Calculated properties

PBEsol predicts that Zr₅Tl (space group Amm2) has a volume of 22.3 Å³/atom.

LDA predicts that InBN₂ (space group P3̄m1) has a volume of 12.2 Å³/atom.

HSE03 predicts that Ni2CuSn (space group Fm-3m) (+1% uniaxial strain along [110]) has a volume of 13.1 Å³/atom. In experiments on unstrained Ni2CuSn (Fm-3m), the volume is 13.05 Å³/atom (diffraction).

PBEsol gives LaAg2O4 (space group I41/a) a volume of 13.5 Å³/atom.

PET-OMAD-S (machine-learned potential) gives ordered Sn₁.₅Si₀.₅Pb (space group P3m1) a volume of 34.1 Å³/atom.

rVV10 gives Ga4Al4Se7S (space group P3m1) (at 4.5 GPa) a volume of 22.8 Å³/atom.

PET-MAD-S 1.6 (machine-learned potential) predicts that Hf5Cd4Al (space group P4/mmm) has a volume of 20.1 Å³/atom.

r2SCAN gives Nb₇Rh₆ (space group R3̄m) a volume of 16.1 Å³/atom.

vdW-DF-cx predicts that In₅GaP₅As (space group P3m1) has a volume of 25.7 Å³/atom.

r2SCAN gives ordered Sn₂MgS₁.₅Se₁.₅ (space group C2/m) (P = 6 GPa) a volume of 21.9 Å³/atom.

PBEsol predicts that ordered Ta₀.₂₅Nb₀.₇₅As₀.₅P₀.₅ (space group C2) has a volume of 16.3 Å³/atom.

r2SCAN gives NiMo8 (space group I4/mmm) a volume of 15.2 Å³/atom.

HSE06 predicts that HfNb₃N₂ (space group P4mm) has a volume of 13.6 Å³/atom.

PET-MAD-S 1.6 (machine-learned potential) predicts that Ga₂SeSTe (space group Cc) has a volume of 27.4 Å³/atom.

PET-OMat-S (machine-learned potential) predicts that Mg₂Pt₉Ir (space group P4/mmm) has a volume of 15.5 Å³/atom.

PBEsol predicts that ordered SnS₀.₄Se₀.₂Te₀.₄ (space group C2/m) has a volume of 26.8 Å³/atom.